DFT results

GGA-PBEsol predicts that hexagonal Zr3C2 [P6_3/mmc, No. 194] has a volume of 15.4 A^3/atom.
As measured, TiN (Fm-3m) has a volume of 9.49 Å³/atom (diffraction). PET-MAD-S 1.6 (machine-learned potential) predicts that hexagonal titanium nitride [P6_3/mmc, No. 194] has a volume of 9.9 A^3/atom.
GGA-PBEsol predicts that rhombohedral ordered Sn2.5Ge0.5C2 [R3m, No. 160] has a volume of 18.1 A^3/atom.
r²SCAN gives RuPtCu2Al8 [C222] (-0.75% biaxial strain in the (001) plane) a volume of 15.0 A^3/atom.